Calculations on rhombohedral NiRhCo2 [R-3m] with RPBE yield a net magnetization of 1.20 Bohr magnetons per atom.
Calculations on hexagonal-diamond Ge with GFN1-xTB (tight binding) (remark: without LO-TO splitting) yield a top zone-centre optical mode of 230 1/cm. In experiments on it, the highest zone-centre phonon is 299 cm⁻¹ (4-layer polytype, powder, Raman).
Calculations on orthorhombic ScTaO4 [Cmc2_1] with DFT (r2SCAN) (remark: doubtful: it includes the strain energy of another functional's geometry) yield a formation energy from the elements of -3.36 eV per atom.
With DFT (PBE), we obtain for orthorhombic ordered In0.25Al0.75Sb [Pmm2] an average volume per atom of 31.7 Å3/atom.
With optB86b-vdW, we obtain for Zn3PbSSe2Te [Pm] a computed minimum direct band gap of 1.229 eV.
With PBE+D3(BJ), we obtain for ZrCl3 [P63/mcm] (+1% biaxial strain in the (11-20) plane) a length of lattice vector a of 6.372 Å, a cell length c of 6.067 Å, a theoretical density of 3.098 g/cc, a mean nearest-neighbour distance of 2.547 Å, a shortest Cl–neighbor distance in the first coordination shell of 2.547 Å and a longest center-to-vertex distance in the Cl coordination polyhedron of 2.548 Å. In the lab, unstrained ZrCl3 (phase not stated) shows a density of 3.05 g/cm³. In the lab, unstrained ZrCl3 (β, P63/mcm) shows a = 6.384, c = 6.134 Å.
Calculations on trigonal ordered SnS1.5Se0.5 [P3m1] (under biaxial strain of -3.6% in the (0001) plane) with PBE+D3(BJ) yield a length of lattice vector a of 3.574 Å, a cell length c of 12.09 Å, a theoretical density of 5.121 g/cc, a mean nearest-neighbour distance of 2.576 Å, a shortest S–neighbor distance in the first coordination shell of 2.556 Å and a longest center-to-vertex distance in the S coordination polyhedron of 2.562 Å.
Calculations on SrAl2TiO6 [P4/mmm] with SevenNet-l3i5 (machine-learned potential) yield a min. optical phonon freq. at Γ (imag. as negative) of -370.2 1/cm.
Calculations on hexagonal AlBNP [P-6m2] (under biaxial strain of -0.8% in the (0001) plane) with HSE06@PBE yield a computed minimum direct band gap of 1.512 eV.
Calculations on trigonal AlB3N3As [P3m1] with GFN1-xTB (tight binding) yield an average DOS within approximately ±0.2 eV of the Fermi level of 0.264 states/eV per atom.
Calculations on rhombohedral PtAuIn2Ge2 [R-3m] with DFT (PBE) (remark: doubtful) yield an average volume per atom of 22.1 Å3/atom.
Calculations on rhombohedral VNb2TaC4 [R3m] (+1.5% uniaxial deformation along [0001], cell otherwise fixed) with DFT (PBE) yield a mean nearest-neighbour distance of 2.202 Å, a shortest V–neighbor distance in the first coordination shell of 2.146 Å and a longest center-to-vertex distance in the V coordination polyhedron of 2.166 Å.